Calculations on rock-salt SrO [Fm3̄m] with GW (G0W0 from PBE) yield a calculated Eg (direct) of 5.044 eV. Experimentally, it has a smallest direct gap of 5.79 eV (NaCl structure, 2 K, at X).
With r²SCAN+rVV10, we obtain for Heusler SnPd₂Ti [Fm3̄m] (remark: doubtful: it includes the strain energy of another functional's geometry) an enthalpy of formation of -0.64 eV atom⁻¹.
Calculations on YScN₂ [P4/nmm] with DFT-r2SCAN yield a mh* (harmonic average over directions) of 0.371 m_e.
Calculations on 3R-CaSi2 [R-3m] with PBE+D3(BJ) yield a calculated bandgap energy of 0.00 eV. Experimentally, it has a band gap of 0 eV (3-layer polytype, metallic, no gap).
With DFT-PBEsol, we obtain for MgZn2O3 [I4/mmm] (-0.75% uniaxial strain along [001]) a lowest zone-centre optic mode frequency (negative when imaginary) of 126.2 cm^-1, a mean phonon thermal conductivity κph at a temperature of 300 K of 11.94 W/(m K) and a direction-averaged lattice contribution to the thermal conductivity at 300 K with every element isotopically pure of 12.10 W/(m K).
With DFT-PBEsol, we obtain for ScCuSn [F-43m] a V/N of 19.4 Å³/atom.
With r²SCAN+rVV10, we obtain for Ag₃CuBr₄ [Pm3̄m] (remark: doubtful: it includes the strain energy of another functional's geometry) a mixing energy relative to AgBr and CuBr in the Fm3̄m structure of 31.65 meV atom⁻¹.
With PBE0, we obtain for GaSc₂N₃ [I4/mmm] a calculated Eg (direct) of 2.329 eV.
With RPBE, we obtain for wurtzite MgO [P63mc] a V/N of 12.5 Å³/atom. Experiment gives MgO (Fm-3m) a volume of 9.34 Å³/atom (diffraction).
Calculations on matlockite-type BaFCl with DFT-PBEsol yield a compression modulus of 48 GPa. Measurements on it find a bulk modulus of 44 GPa (single crystal, 298 K, ultrasonic pulse echo and Brillouin scattering).
Calculations on Al2AsSb [P-4m2] (+2% biaxial strain in the (001) plane, other dimensions held) with PET-OMat-S (machine-learned potential) (remark: without LO-TO splitting) yield a maximum zone-center phonon frequency (no LO-TO splitting) of 333 cm^-1.
Calculations on defect chalcopyrite In₂ZnSe₄ with DFT-PBEsol yield a lattice constant a of 5.678 Å, a unit-cell parameter c of 11.51 Å, a ρ_calc of 5.469 g/cc and an average distance from each atom to its closest neighbor of 2.503 Å. When it is measured, a = 5.69, c = 11.4 Å (defect chalcopyrite, 298 K) and the density is 5.44 g/cm³ (defect chalcopyrite).
With DFT-PBE, we obtain for Pd [Fm-3m] a V/N of 15.4 Å³/atom. In the lab, it shows a volume of 14.71 Å³/atom (diffraction).
Calculations on vacancy-ordered double perovskite Cs₂TeI₆ (ε_biax = +2.4% in the (001) plane) with DFT-PBEsol yield a ρ_calc of 4.807 g/cc, an average distance from each atom to its closest neighbor of 3.194 Å, a shortest Te–X distance (X in the first shell) of 2.929 Å, a d_max from Te to its first coordination shell of 2.940 Å and a lattice strain perpendicular to the (001) planes of -2.720 %. Experiment gives unstrained Cs2TeI6 (cubic, Fm-3m) a density of 4.7 g/cm³.
With revPBE, we obtain for 3C-SiC (under 4 GPa) a calculated bandgap energy of 1.35 eV. When SiC (β (cubic, diamond-type), F-43m) at ambient pressure is measured, the band gap is 2.2 eV.
Calculations on CdSi₂ [P3̄m1] with DFT-PBEsol yield a N(E) within ~0.2 eV of EF of 0.251 states/eV per atom, an average vF of 10.63 10⁵ m/s, a free-carrier plasma energy averaged over all directions of 6.701 eV, a bare in-plane plasma frequency ωp,ab of 6.667 eV, a free-carrier plasma energy in the c direction of 6.769 eV and a direction-averaged ρλ of 13.45 10⁻¹⁶ Ω m².